{"formula": "V5Ge", "sg": "No. 131", "case": "wavelength: 633, thickness: 10", "xc": "DFT (r2SCAN)", "b*": 0.0, "CIE 1976 a,b chroma": 1, "fraction of incident solar radiation absorbed by a flat surface [%]": 36, "daylight transmittance at a film thickness of 10 nm [%]": 17, "hyperbolic bandwidth [eV]": 0.00, "reflectance difference between polarizations at 633 nm [points]": 0}
{"formula": "Tl7Te5", "sg": "No. 12", "xc": "DFT (r2SCAN)", "theoretical band-gap energy [eV]": 0.00}
{"formula": "BaY2ZnO5", "sg": "Pnma", "case": "(011) surface", "xc": "DFT (r2SCAN)", "specific surface energy [J m⁻²]": 1.07}
{"formula": "ordered Ga0.5Al0.5Sb", "sg": "No. 115", "xc": "strained cells' levels (r2SCAN, without spin-orbit coupling)", "conduction-band deformation potential [eV]": 4.1}
{"formula": "TiTa6Nb2", "sg": "No. 164", "xc": "DFT (r2SCAN)", "magnetic moment per atom [Bohr magnetons per atom]": 0.00}
{"formula": "NaIn2Ga", "sg": "No. 123", "case": "(112) slab", "xc": "DFT (PBEsol)", "specific surface energy [J m⁻²]": 0.46}
{"formula": "Sc12Ni6Bi", "sg": "No. 148", "xc": "r2SCAN, from the optical spectrum", "free-carrier plasma frequency ωp [eV]": 1.48}
{"formula": "Pd2CuCd", "sg": "No. 139", "xc": "DFT (r2SCAN)", "V/N [Å³/atom]": 15.1}
{"formula": "Sr6Y3Cu8FeO22", "sg": "No. 25", "xc": "r2SCAN+U", "rigidity modulus [GPa]": 59, "Young's modulus [GPa]": 156}
{"formula": "Zn2Ge2AsP3", "sg": "No. 5", "case": "temperature: 300, mass of: Ge, mass: 28.1", "xc": "Boltzmann equation in r2SCAN, with Ge's mass set to 28.1", "relative coherence contribution to the lattice thermal conductivity at 300 K (BTE, r2SCAN, one element's mass changed) [%]": 0.39, "four-phonon scattering fraction for heat-carrying modes at 300 K from the Boltzmann transport equation with r2SCAN and an altered atomic mass for one element [%]": 5.9, "mean free path above which phonons carry half of the heat at 300 K (Boltzmann transport equation, r²SCAN, altered mass for one element) [nm]": 407.4, "κL along a at 300 K (BTE, r2SCAN, one element's mass modified) [W/m·K]": 22.38, "κL along b at 300 K (r2SCAN, phonon BTE, modified mass for one element) [W/m·K]": 19.50, "κL along c at 300 K (r2SCAN BTE, mass of one atomic species changed) [W/m·K]": 23.93}
{"formula": "RbCuBr2", "sg": "Cmcm", "xc": "r2SCAN+rVV10", "volumetric mass density [g/cm³]": 4.39, "energy relative to competing phases [meV per atom]": 20, "cohesive energy per atom [eV/atom]": 3.13}
{"formula": "Ti3AlC", "sg": "No. 221", "xc": "DFT (r2SCAN)", "volumetric mass density [g/cm³]": 4.19, "energy relative to competing phases [meV per atom]": -10, "cohesive energy per atom [eV/atom]": 5.72, "total DOS at the Fermi energy [per eV per atom]": 0.53}
{"formula": "cubic perovskite BaMoO3", "sg": "No. 221", "xc": "r2SCAN, from the optical spectrum", "free-carrier plasma frequency ωp [eV]": 3.17}
{"formula": "Ta5Rh", "sg": "No. 12", "xc": "the Boltzmann equation for a metal (on r2SCAN's electron-phonon coupling, with PBEsol's spin-orbit correction)", "electron MFP at 300 K (r²SCAN, incl. SOC correction if any) [nm]": 8.1, "phonon contribution to the electrical resistivity at 300 K [μΩ·cm]": 14.57, "ρ(300 K) for 8 nm × 8 nm wire (r2SCAN, SOC-corrected where applicable) [μΩ·cm]": 24.9, "Drude relaxation time at 300 K (r2SCAN, with any spin-orbit correction) [fs]": 11.7, "maximum-to-minimum directional resistivity ratio from r2SCAN with any spin-orbit coupling correction": 1.59, "r2SCAN electron-phonon resistivity at 300 K in the lowest-resistivity direction, including any SOC correction [μΩ·cm]": 12.60}
{"formula": "CaRhAl", "sg": "No. 62", "case": "spin-orbit: if heavy", "xc": "r2SCAN with the coupling to phonons", "linear specific heat coefficient γel (r2SCAN, incl. any SOC correction) [mJ/(mol K²)]": 4.63}
{"formula": "zircon-type ScPO4", "sg": "No. 141", "xc": "DFT (r2SCAN)", "V/N [Å³/atom]": 10.5, "measured": "volume = 10.50 Å³/atom (diffraction)"}